Q: What does DFT (r2SCAN) give for IrNiSi4 [R-3m, #166] (uniaxial strain ε = +1.6% along [0001])?
A: The density of states within about 0.2 eV of the Fermi level is 0.185 states/eV per atom.

Task: estimate the GW (G0W0 from r²SCAN) result for C5H6N2O5 [P-1] (at 6 GPa).
Answer: calculated band gap 4.51 eV

Q: What does hybrid DFT (HSE06) give for CrGeF4 [C2/c, #15] (remark: not the ground state)?
A: The calculated band gap is 3.00 eV.

Task: estimate the MACE-MPA-0+D3(BJ) (machine-learned potential) result for NaSrSbCl6 [P312, #149].
Answer: bulk modulus 19 GPa

Task: estimate the PET-OMat-S (machine-learned potential) result for TaNbSe8 [P422, #89] (remark: without LO-TO splitting).
Answer: top optical phonon 251 cm-1

Measurements on KPrS2 (R-3m) find a = 4.192, c = 21.892 Å.
Q: What does DFT (PBEsol) give for KPrS2 [R-3m]?
A: The density is 3.782 g/cm³, the mean distance to the nearest neighbour is 2.910 Å, the lattice constant a is 4.138 Å, the lattice constant c is 21.68 Å and the mean distance from the Pr site to its 6 nearest neighbours is 2.814 Å.

Task: estimate the r²SCAN+rVV10 result for SnY4S7 [P-3m1, #164] (at 1 GPa).
Answer: calculated band gap 1.70 eV

Q: What does PET-OMat-S (machine-learned potential) give for Cd7Se6Te [C2/m]?
A: The energy of formation is -0.45 eV/atom.

Task: estimate the DFT (r2SCAN) result for TiIrGe [P-62m, #189].
Answer: energy of formation -0.77 eV/atom

Task: estimate the PET-OMAD-S (machine-learned potential) result for RbAlBiH [R3m, #160].
Answer: volume 28.3 Å³/atom

Q: What does DFT (r2SCAN) give for HfPt2NiGe2 [P-4m2, #115]?
A: The density of states within about 0.2 eV of the Fermi level is 0.519 states/eV per atom.

Q: What does DFT (PBEsol) give for Fe5Co4Pt [P4/mmm] (+3.6% uniaxial strain along [001], other dimensions held)?
A: The density of states within about 0.2 eV of the Fermi level is 0.764 states/eV per atom, the spin polarisation near the Fermi level is -56.47 %, the largest spin moment on one atom is 2.843 μB, the energy relative to the unstrained cell is 11.86 meV/atom and the uniaxial stress, positive in tension is 9.274 GPa.

Task: estimate the HSE12s result for Cu4Hg2SiGeS8 [Amm2, #38].
Answer: calculated smallest direct gap 1.539 eV

Q: What does DFT (PBEsol) give for NaScTi2O6 [R3, #146] (with the lattice vectors of NaScPb2O6)?
A: The mean distance to the nearest neighbour is 1.937 Å and the mean distance from the Ti site to its 6 nearest neighbours is 2.148 Å.

Task: estimate the DFT (r2SCAN) result for Y5P4S [Immm].
Answer: elastic Debye temperature 447.4 K

Q: What does DFT (r2SCAN) give for Mg6WO8 [Fm-3m]?
A: The energy of formation is -2.66 eV/atom.

Task: estimate the PBEsol+DMFT result for MnAu2Ag6 [P-1, #2] (uniaxial strain ε = +1% along [100]).
Answer: largest lasting moment of a d shell in the paramagnet 3.838 μB and largest instantaneous moment of a d shell 3.913 μB

Q: What does DFT (r2SCAN) give for VNbO4 [C2/c, #15]?
A: The shortest distance from V to another atom is 1.930 Å.

Task: estimate the DFT (PBEsol) result for Rb2UBr6 [Fm-3m, #225] ((001) plane strained biaxially by +4.5%, remaining dimensions unchanged).
Answer: largest spin moment on one atom 1.928 μB, energy relative to the unstrained cell 9.255 meV/atom and mean in-plane stress, positive in tension 0.797 GPa

Task: estimate the DFT (r2SCAN) result for Ca2RhZnO6 [C2/m, #12].
Answer: shortest distance from Rh to its first shell of neighbours 1.926 Å and longest distance from Rh to its first shell of neighbours 1.927 Å

Task: estimate the DFT-LDA result for Y4CNS2 [P2/m, #10] (biaxial ε∥ = -0.8%, (001) plane).
Answer: density of states within about 0.2 eV of the Fermi level 0.221 states/eV per atom

Task: estimate the HISS result for TaVSn2Se8 [P-1, #2].
Answer: net moment 0.16 μB/atom

Q: What does hybrid DFT (HSE06) give for Sn4C3O [R-3m, #166]?
A: The energy of formation is 0.84 eV/atom.

Q: What does r²SCAN+rVV10 give for C18H10Cl2As2O4 [P21/c] (remark: doubtful: it includes the strain energy of another functional's geometry)?
A: The energy of formation is -0.14 eV/atom.